Calculated properties

At the r2SCAN level, Ba2TiO4 [P21/c] shows an energy of formation of -3.29 eV per atom. When it is measured, the formation enthalpy is -2243 kJ/mol (298 K).
At the vdW-DF3-opt2 level, black orthorhombic CsI3Pb (remark: it relaxed far from the starting structure) shows an energy of formation of -1.02 eV per atom. When it is measured, the formation enthalpy is -538.9 kJ/mol (solution calorimetry in DMSO).
At the rVV10 level, Na3VB6O13 [P212121] shows an energy of formation of -2.49 eV per atom.
According to LDA, Ba6Ge25 [P4132] has an energy of formation of -0.34 eV per atom.
According to r2SCAN+rVV10, CeB4 [P4/mbm] has an energy of formation of -0.67 eV per atom.
According to HSE06, triclinic CuO4W [P-1, triclinic] has an energy of formation of -1.66 eV per atom. As measured, it has a formation enthalpy of -1105 kJ/mol (298 K).
According to optB88-vdW, h-LuMnO3 [P6_3cm, hexagonal] has an energy of formation of -2.92 eV per atom.
According to PBEsol, F6GdK3 [P2_1/c, monoclinic] has an energy of formation of -3.29 eV per atom.